Calculated properties

DFT-r2SCAN run on MgCd₃O₄ in I4/mmm finished: crystal density = 7.140 g/cm^3, average nearest-neighbor distance = 2.227 Å, lattice parameter a = 4.609 Å, lattice parameter c = 9.320 Å, average distance from the Cd site to its 6 nearest neighbors = 2.345 Å
DFT-r2SCAN run on KBrF₂ in P6₃/mmc finished: crystal density = 2.731 g/cm^3, average nearest-neighbor distance = 2.155 Å, lattice parameter a = 4.322 Å, lattice parameter c = 11.80 Å, average distance from the K site to its 6 nearest neighbors = 2.677 Å
DFT-r2SCAN run on Cu₂GaAlOSe₃ in P1 finished: crystal density = 5.321 g/cm^3, average nearest-neighbor distance = 2.127 Å, lattice parameter a = 5.302 Å, cell length b = 5.410 Å, lattice parameter c = 6.380 Å, d_avg (Ga site to first-shell neighbours) = 1.913 Å
DFT-PBEsol run on NaS in Cmce finished: crystal density = 2.090 g/cm^3, average nearest-neighbor distance = 2.467 Å, lattice parameter a = 7.662 Å, cell length b = 7.810 Å, lattice parameter c = 5.847 Å, d_avg (S site to first-shell neighbours) = 2.150 Å; vs experiment: NaS (α, Na2O2 type, P-62m): density 2.01 g/cm³
DFT-r2SCAN run on AlBAsSb in R3m, at 4 gigapascals finished: crystal density = 5.311 g/cm^3, average nearest-neighbor distance = 2.211 Å, d_min(Sb–first shell) = 2.324 Å, longest Sb–neighbour distance in the first coordination sphere = 3.137 Å, volume change = -13.82 %
DFT-HSE06 run on Au₂ZnSiSe₄ in I-4 finished: crystal density = 6.973 g/cm^3, average nearest-neighbor distance = 2.402 Å, lattice parameter a = 5.870 Å, lattice parameter c = 11.10 Å, average distance from the Se site to its 4 nearest neighbors = 2.503 Å
DFT-r2SCAN run on Al4SbAs3 in P21 finished: crystal density = 4.184 g/cm^3, average nearest-neighbor distance = 2.459 Å, lattice parameter a = 7.119 Å, cell length b = 7.117 Å, lattice parameter c = 7.120 Å, conventional unit-cell parameter β = 90.09 °
DFT-r2SCAN run on Nb₂TiAlC₂ in P6₃mc finished: crystal density = 5.937 g/cm^3, average nearest-neighbor distance = 2.268 Å, lattice parameter a = 3.125 Å, lattice parameter c = 18.83 Å, average distance from the Ti site to its 3 nearest neighbors = 2.105 Å
DFT-r2SCAN run on Tl₂HgSiSe₄ in I-42m finished: crystal density = 6.165 g/cm^3, average nearest-neighbor distance = 2.558 Å, lattice parameter a = 5.786 Å, lattice parameter c = 15.34 Å, average distance from the Tl site to its 4 nearest neighbors = 3.175 Å; vs experiment: density 7.39 g/cm³ (tetragonal, X-ray density), a = 8.003, c = 6.688 Å (tetragonal)
DFT-r2SCAN run on Ag₂CdHfS₂Te₂ in Fmm2 finished: crystal density = 5.975 g/cm^3, average nearest-neighbor distance = 2.549 Å, lattice parameter a = 8.523 Å, cell length b = 8.865 Å, lattice parameter c = 12.15 Å, average distance from the Hf site to its 2 nearest neighbors = 2.408 Å
DFT-r2SCAN run on CaHfIrAl in F-43m finished: crystal density = 10.18 g/cm^3, average nearest-neighbor distance = 2.851 Å, lattice parameter a = 6.585 Å, average distance from the Ca site to its 8 nearest neighbors = 2.851 Å
DFT-r2SCAN run on Pb₂Hg₂ZnS₅ in I-4m2 finished: crystal density = 6.228 g/cm^3, average nearest-neighbor distance = 2.591 Å, lattice parameter a = 4.174 Å, lattice parameter c = 31.88 Å, average distance from the Pb site to its 4 nearest neighbors = 2.825 Å
DFT-PBEsol run on Gd2La2ON3 in Pm finished: crystal density = 8.381 g/cm^3, average nearest-neighbor distance = 2.488 Å, lattice parameter a = 6.164 Å, cell length b = 3.559 Å, lattice parameter c = 6.221 Å, conventional unit-cell parameter β = 109.2 °
DFT-r2SCAN run on MgO₂ in Pnnm finished: crystal density = 3.253 g/cm^3, average nearest-neighbor distance = 1.676 Å, lattice parameter a = 3.819 Å, cell length b = 4.829 Å, lattice parameter c = 3.117 Å, average distance from the Mg site to its 8 nearest neighbors = 2.287 Å; vs experiment: MgO2 (Pa-3): density 3.3 g/cm³
DFT-r2SCAN run on ZnGa2 in Fm-3m finished: crystal density = 6.322 g/cm^3, average nearest-neighbor distance = 2.595 Å, lattice parameter a = 5.993 Å, average distance from the Ga site to its 4 nearest neighbors = 2.595 Å
DFT-r2SCAN run on Ga4As3P in P-43m finished: crystal density = 5.024 g/cm^3, average nearest-neighbor distance = 2.409 Å, lattice parameter a = 5.611 Å, P–neighbour distance averaged over the 4 closest atoms = 2.388 Å, As–neighbour distance averaged over the 4 closest atoms = 2.444 Å
DFT-r2SCAN run on Ga₂AsPS₆Se₂ in P1 finished: crystal density = 3.357 g/cm^3, average nearest-neighbor distance = 2.173 Å, lattice parameter a = 6.006 Å, cell length b = 6.116 Å, lattice parameter c = 8.077 Å, As–neighbour distance averaged over the 4 closest atoms = 2.220 Å
DFT-r2SCAN run on YNiC₂ in Amm2 finished: crystal density = 5.875 g/cm^3, average nearest-neighbor distance = 1.825 Å, lattice parameter a = 3.611 Å, cell length b = 4.489 Å, lattice parameter c = 5.984 Å, average distance from the Y site to its 14 nearest neighbors = 2.782 Å; vs experiment: a = 3.573, b = 4.508, c = 6.035 Å (orthorhombic CeNiC2-type, Amm2 setting, powder XRD, on the paper's own axes)
DFT-PBEsol run on Sb₂SiO₅ in Cmc2₁ finished: crystal density = 5.442 g/cm^3, average nearest-neighbor distance = 1.830 Å, lattice parameter a = 15.33 Å, cell length b = 5.265 Å, lattice parameter c = 5.316 Å, Sb–neighbour distance averaged over the 6 closest atoms = 2.321 Å
DFT-r2SCAN run on PtNi₃Se₆ in R3 finished: crystal density = 7.744 g/cm^3, average nearest-neighbor distance = 2.422 Å, lattice parameter a = 6.200 Å, lattice parameter c = 16.33 Å, average distance from the Se site to its 4 nearest neighbors = 2.456 Å
DFT-r2SCAN run on C7Ge4Si in P3m1 finished: crystal density = 4.934 g/cm^3, average nearest-neighbor distance = 1.811 Å, lattice parameter a = 2.970 Å, lattice parameter c = 17.75 Å, average distance from the C site to its 4 nearest neighbors = 1.826 Å
DFT-r2SCAN run on RhCu in P4/nmm finished: crystal density = 10.88 g/cm^3, average nearest-neighbor distance = 2.555 Å, lattice parameter a = 2.687 Å, lattice parameter c = 7.039 Å, average distance from the Rh site to its 13 nearest neighbors = 2.706 Å
DFT-PBEsol run on NaCl-type NaBr finished: crystal density = 3.277 g/cm^3, average nearest-neighbor distance = 2.965 Å, lattice parameter a = 5.930 Å, average distance from the Br site to its 6 nearest neighbors = 2.965 Å; vs experiment: density 3.21 g/cm³ (NaCl type), a = 5.96 Å (cubic, single crystal)
DFT-r2SCAN run on Sn₅S₂Te₃ in Cm finished: crystal density = 5.761 g/cm^3, average nearest-neighbor distance = 2.843 Å, lattice parameter a = 7.886 Å, cell length b = 4.343 Å, lattice parameter c = 17.64 Å, conventional unit-cell parameter β = 96.96 °
DFT-r2SCAN run on Ti₄Zn₃ in P6/mmm finished: crystal density = 5.985 g/cm^3, average nearest-neighbor distance = 2.545 Å, lattice parameter a = 5.009 Å, lattice parameter c = 4.948 Å, average distance from the Zn site to its 12 nearest neighbors = 2.736 Å
DFT-r2SCAN run on TaSi₄C₅ in P3m1 finished: crystal density = 5.280 g/cm^3, average nearest-neighbor distance = 1.913 Å, lattice parameter a = 3.128 Å, lattice parameter c = 13.11 Å, average distance from the Ta site to its 4 nearest neighbors = 2.066 Å
r²SCAN+D3(BJ) run on AlInO₂Cl₂ in Pmm2 finished: crystal density = 3.974 g/cm^3, average nearest-neighbor distance = 2.133 Å, In–neighbour distance averaged over the 6 closest atoms = 2.258 Å, Al–neighbour distance averaged over the 6 closest atoms = 2.102 Å
DFT-HSE06 run on Cs₃SeO₄H in P-43m finished: crystal density = 3.874 g/cm^3, average nearest-neighbor distance = 2.280 Å, lattice parameter a = 6.150 Å, average distance from the Se site to its 4 nearest neighbors = 1.644 Å
DFT-r2SCAN run on ZnPbO₃ in R-3 finished: crystal density = 8.676 g/cm^3, average nearest-neighbor distance = 2.064 Å, lattice parameter a = 5.460 Å, lattice parameter c = 14.26 Å, average distance from the Pb site to its 6 nearest neighbors = 2.201 Å
DFT-r2SCAN run on VTi₂SiC₄ in P3m1 finished: crystal density = 3.874 g/cm^3, average nearest-neighbor distance = 1.948 Å, lattice parameter a = 3.212 Å, lattice parameter c = 10.69 Å, average distance from the V site to its 4 nearest neighbors = 1.952 Å
DFT-PBEsol run on Co₉Al₂Ga in Immm finished: crystal density = 8.228 g/cm^3, average nearest-neighbor distance = 2.413 Å, lattice parameter a = 3.958 Å, cell length b = 5.616 Å, lattice parameter c = 11.88 Å, Al–neighbour distance averaged over the 8 closest atoms = 2.430 Å
DFT-r2SCAN run on BaSr₂Ca₂Mg in I-4m2 finished: crystal density = 2.450 g/cm^3, average nearest-neighbor distance = 3.842 Å, lattice parameter a = 5.977 Å, lattice parameter c = 31.64 Å, Ca–neighbour distance averaged over the 13 closest atoms = 4.109 Å, Sr–neighbour distance averaged over the 13 closest atoms = 4.108 Å